LDA+SOC gives Heusler AlCo₂Nb (-1.5% uniaxial strain along [001]) a computed electronic band gap of 0.00 eV.
In the lab, Ge0.75Sn0.25S (Pnma) shows a band gap of 1.4 eV (nanostructure, diffuse reflectance). GGA-PBEsol gives SnGe3S4 (Pmmm) (at 0.5 GPa) a computed electronic band gap of 0.00 eV.